{"compound": "orthorhombic CsK₂LiGe₂Si₂", "space_group": "Pnma, orthorhombic", "method": "r2SCAN", "formation energy [eV per atom]": -0.25}
{"compound": "BaO", "space_group": "P42/mmc", "method": "r2SCAN", "density [g/cm³]": 4.99, "energy above competing phases [meV/atom]": 340, "cohesive energy [eV/atom]": 4.86, "experiment": "BaO (Fm-3m): cohesive energy 984 kJ/mol (heats of formation); BaO (halite type, Fm-3m): density 6.02 g/cm³"}
{"compound": "cubic V₃In", "space_group": "Pm3̄n, cubic", "method": "r2SCAN", "volume [Å³ per atom]": 16.0}
{"compound": "La3Ni2B2N3", "space_group": "I4/mmm", "method": "r2SCAN", "volume [Å³ per atom]": 14.1, "experiment": "volume 14.30 Å³/atom (diffraction)"}
{"compound": "rhombohedral NaSbTe₂", "space_group": "R3̄m, rhombohedral", "method": "r2SCAN+rVV10", "volume [Å³ per atom]": 31.0}
{"compound": "CoSnNbO6", "space_group": "P-31c", "method": "r2SCAN+U+rVV10", "density [g/cm³]": 6.46, "energy above competing phases [meV/atom]": 84}
{"compound": "rhombohedral BaGe₂Te₃", "space_group": "R3̄c, rhombohedral", "method": "r2SCAN+rVV10", "computed band gap [eV]": 1.02}
{"compound": "monoclinic Mo₄MnFe₃Si₄", "space_group": "Pm, monoclinic", "method": "r2SCAN", "bulk modulus [GPa]": 203}